Formula, Space group, System, Method, Remark, Result, observed
(001)-oriented C49 TiSi2 surface, -, 7.2 Å film, MACE-MPA-0 (machine-learned potential), -, specific surface energy 1.9 J m-2, -
beta-BaZn2As2, I4/mmm, "neutral As vacancy, 25-atom cell", PBEsol, -, average displacement of first-nearest-neighbor atoms away from the defect site -0.204 Å; largest displacement of a host atom 0.205 Å, -
(11-20)-oriented hexagonal titanium arsenide TiAs surface, P63/mmc, 9.1 Å film, PW91, -, vacuum work function 4.1 eV, -
Li4CdP2, R-3m, "(11-20) surface, 6.6 Å film", PBE+D3(BJ), -, calculated lowest direct bandgap 1.053 eV, -
Fe8Co4NiPd3, Pmm2, -, EAM (force field), -, ΘD (elastic) 321.0 K, -
(100)-oriented orthorhombic tantalum tungsten nitride TaWN2 surface, Imm2, 8.8 Å film, PBE, -, mean nearest-neighbour (NN) spacing 2.141 Å; film thickness t from the outermost nuclear positions 7.158 Å; minimum distance between any two atoms 2.070 Å, -
tetragonal niobium antimonide Nb5Sb4, I4/m, "neutral hydrogen in an interstitial position, 27-atom cell", PBE, -, density of states within about 0.4 eV of the Fermi energy 0.455 states/eV per atom, -
InGa3AlP5, R3m, "(11-20) surface, 7.8 Å film", r²SCAN, -, mean nearest-neighbour (NN) spacing 2.352 Å; film thickness t from the outermost nuclear positions 6.828 Å; minimum distance between any two atoms 2.311 Å, -
zinc-blende InAs, F-43m, "neutral In interstitial, 32-atom cell, In-rich", PBE+D3(BJ), doubtful: it includes the strain energy of another functional's geometry, ΔEf 2.3 eV, -
monoclinic hafnium zirconium sulfide HfZrS4, P2/m, "antimony atom occupying a hafnium lattice site, 1 in 4", r²SCAN+D3(BJ), -, a 5.848 Å; unit-cell edge length b 3.659 Å; lattice constant c 6.351 Å; average nearest-neighbor distance at the 6-coordinate dopant site 2.586 Å; lattice volume change on a per-atom basis 0.974 %, -
HgCdSTe, R3m, "(11-20) surface, 8.7 Å film", PBEsol, -, conduction band minimum below the vacuum level 4.2 eV, -
(110)-oriented tetragonal WGeSi surface, I4mm, 11.6 Å film, r²SCAN, -, vacuum work function 4.3 eV, -
(100)-oriented löllingite-type RuAs2 surface, -, 13.6 Å film, r²SCAN+rVV10, -, vacuum work function 4.9 eV, -
tetragonal beryllium zinc oxide Be3ZnO4, I-42m, under +0.5% of biaxial strain in the (001) plane, PBEsol, -, a 4.046 Å; lattice constant c 7.808 Å, -
trigonal hafnium telluride HfTe2, P-3m1, under +1.2% of biaxial strain in the (0001) plane, PBE+D3(BJ), -, a 3.930 Å; lattice constant c 6.506 Å, "unstrained HfTe2 (P-3m1): a = 3.951, c = 6.658 Å"
(001)-oriented α-cristobalite SiO2 surface, -, 8.9 Å film, PBE0@PBE, -, calculated lowest direct bandgap 6.450 eV, "bulk SiO2 (P42/mnm): optical gap = 8.75 eV (single crystal, 290 K, optical absorption threshold)"
(100)-oriented t-ZrO2 surface, -, 7.2 Å film, PBE0@PBE, -, calculated E_gap 6.2 eV, "bulk ZrO2 (tetragonal, P42/nmc): band gap = 5.8 eV"
orthorhombic TaW intermetallic, Cmme, "(110) face, 6.6 Å film", r²SCAN, -, density of states within about 0.2 eV of the Fermi energy 1.106 states/eV per atom, -
cubic TiCoBi intermetallic, F-43m, "(110) face, 6.3 Å film", LDA, -, conduction band minimum below the vacuum level 4.4 eV, -
monoclinic palladium nickel silicide PdNiSi2, P21/m, -, LDA, -, wavenumber of the lowest-lying optical phonon at the Brillouin zone centre (negative if imaginary) 131.1 cm-1, -
(11-20)-oriented rhombohedral magnesium zinc oxide MgZn3O4 surface, R3m, 6.5 Å film, LDA, -, calculated lowest direct bandgap 1.655 eV, "Mg0.25Zn0.75O (alloy, wurtzite, P63mc): band gap = 3.8 eV (film, 300 K, optical absorption)"
TiRhCoAl, P4mm, -, PET-OMat-S (machine-learned potential), -, heat of formation -0.7 eV atom⁻¹, -
tetragonal SrHfSb2Te2, P4mm, "tin atom occupying an antimony lattice site, 1 in 8", r²SCAN, -, ΔE_sub 0.4 eV, -
(110)-oriented B2 CoAl surface, Pm-3m, 8.0 Å film, PBE, doubtful: it includes the strain energy of another functional's geometry, specific surface energy 2.1 J m-2, -